First-principles data

We ran r2SCAN on tetragonal Ba<sub>2</sub>CdSe<sub>2</sub>F<sub>2</sub> (P-4m2, tetragonal) and found that its modulus of rigidity (Hill average) is 24.79 GPa, its E<sub>VRH</sub> is 63.70 GPa, its elastic constant C<sub>11</sub> is 93.88 GPa, its elastic constant C<sub>12</sub> is 23.44 GPa and its elastic constant C<sub>13</sub> is 37.94 GPa. When orthorhombic AgF<sub>2</sub> (Cmce, orthorhombic) (+0.5% (010) biaxial strain) is calculated with r2SCAN, the density of states N(E) averaged over approximately E<sub>F</sub> ± 0.2 eV is 0.541 states/eV per atom. When rhombohedral GdOH (R-3m, rhombohedral) (+3% (0001) biaxial strain) is calculated with r2SCAN, the volume per atom is 13.8 Å³ per atom. We ran PBEsol on tetragonal Mn<sub>8</sub>Co<sub>10</sub>NiPd (I4/mmm, tetragonal) (biaxially strained by +2.4% in the (001) plane, cell otherwise fixed) and found that its density of states N(E) averaged over approximately E<sub>F</sub> ± 0.4 eV is 1.173 states/eV per atom, its spin polarization around the Fermi energy is 21.23 %, its maximum local spin moment is 2.787 Bohr magnetons, its strain energy is 17.31 meV atom⁻¹ and its mean in-plane stress σ<sub>∥</sub> (positive = tensile) is 9.652 GPa. We ran PBEsol+SOC on cubic CrMn<sub>2</sub>Fe (Fm-3m, cubic) (remark: doubtful) and found that its density of states N(E) averaged over approximately E<sub>F</sub> ± 0.2 eV is 0.932 states/eV per atom, its maximum local spin moment is 2.489 Bohr magnetons and its max. abs. orbital moment on a single atom is 0.018 Bohr magnetons. When Ba2CoOsO6 (I4/mmm) (on the lattice of Sr2CoOsO6) is calculated with AM05, the magnetization M is 0.41 Bohr magnetons per atom. When monoclinic PbSn<sub>4</sub>HgSe<sub>6</sub> (P2/m, monoclinic) (+2% (010) biaxial strain) is calculated with v2-sregTM, the density of states N(E) averaged over approximately E<sub>F</sub> ± 0.4 eV is 0.205 states/eV per atom. We ran PBEsol on orthorhombic CePt (Cmcm, orthorhombic) (under uniaxial strain of +2.4% in the [100] direction) and found that its unit-cell parameter a is 3.880 Å, its length of lattice vector b is 10.89 Å, its lattice constant c is 4.273 Å, its volumetric mass density is 12.33 g cm⁻³, its average nearest-neighbour interatomic distance is 2.922 Å and its shortest Pt–neighbor distance in the first coordination shell is 2.922 Å. When CePt (Cmcm) is measured, a = 3.884, b = 10.845, c = 4.516 Å (diffraction, on the paper's own axes). When rhombohedral Cd<sub>2</sub>Zn<sub>3</sub>S<sub>4</sub>Te (R3m, rhombohedral) (with the lattice vectors of Mg<sub>2</sub>Zn<sub>3</sub>S<sub>4</sub>Te) is calculated with r2SCAN, the average nearest-neighbour interatomic distance is 2.387 Å and the average first-shell bond length around the Cd site is 2.580 Å. We ran PBEsol on tetragonal CdTa<sub>2</sub>Mo (P4/mmm, tetragonal) (remark: without LO-TO splitting) and found that its top zone-centre optical mode is 228 1/cm. We ran r2SCAN+D3(BJ)-ATM on triclinic C<sub>4</sub>H<sub>8</sub>N<sub>2</sub>O<sub>2</sub>Se (P-1, triclinic) (remark: doubtful) and found that its effective mass of electrons is 3.74 m_e. We ran r2SCAN on rhombohedral Zr<sub>3</sub>PO (R3, rhombohedral) (R3 ordered phase, 62% dissimilar pairs) and found that its density of states N(E) averaged over approximately E<sub>F</sub> ± 0.4 eV is 0.490 states/eV per atom and its energy difference ΔE with respect to the R-3 arrangement having 25% dissimilar-atom pairs is 35.03 meV atom⁻¹. When AlLuO3 (R-3c) is calculated with r2SCAN, the hole conductivity effective mass (directional harmonic mean) is 1.069 m_e. We ran r2SCAN+rVV10 on rhombohedral LaCr<sub>2</sub>AlO<sub>6</sub> (R3, rhombohedral) (remark: not the ground state) and found that its heat of formation is -2.93 eV per atom. We ran r2SCAN on cubic NiTe<sub>2</sub> (Pa-3, cubic) and found that its volume per atom is 21.8 Å³ per atom. In the lab, NiTe2 (P-3m1) shows a volume of 22.94 Å³/atom (diffraction). When tetragonal Mg<sub>2</sub>TiHg (P4/mmm, tetragonal) is calculated with WC, the density of states N(E) averaged over approximately E<sub>F</sub> ± 0.2 eV is 0.890 states/eV per atom and the average Fermi velocity is 3.242 10⁵ m/s. We ran SevenNet-l3i5 (machine-learned potential) on triclinic Fe<sub>9</sub>Al<sub>8</sub>In<sub>4</sub> (P1, triclinic) (+1.5% (100) biaxial strain) and found that its strain energy is 3.423 meV atom⁻¹ and its mean in-plane stress σ<sub>∥</sub> (positive = tensile) is 2.388 GPa. We ran GAM on rhombohedral TaNb<sub>2</sub>W<sub>4</sub>Ti (R-3m, rhombohedral) and found that its density of states N(E) averaged over approximately E<sub>F</sub> ± 0.2 eV is 0.933 states/eV per atom. We ran Stillinger-Weber (force field) on Cd5Zn2Se3Te4 (R3m) and found that its volume per atom is 29.6 Å³ per atom. When LiAgNaTaTe4 (P222) is calculated with PBEsol, the volume per atom is 38.7 Å³ per atom. When orthorhombic CeFeGe<sub>2</sub> (Cmcm, orthorhombic) (with the lattice vectors of CeFeSi<sub>2</sub>) is calculated with LDA, the density of states N(E) averaged over approximately E<sub>F</sub> ± 0.2 eV is 1.107 states/eV per atom. We ran PBE+U on tetragonal K<sub>2</sub>Ni<sub>2</sub>O<sub>3</sub> (P4<sub>3</sub>2<sub>1</sub>2, tetragonal) and found that its magnetization M is 0.00 Bohr magnetons per atom. When monoclinic ordered Si<sub>0.75</sub>Ge<sub>0.25</sub>C (Cm, monoclinic) (Cm ordered phase, 38% dissimilar pairs) is calculated with r2SCAN, the volume per atom is 10.7 Å³ per atom. When tetragonal Sc<sub>2</sub>OsPd (P4/mmm, tetragonal) is calculated with PET-OMat-S (machine-learned potential), the heat of formation is -0.72 eV per atom.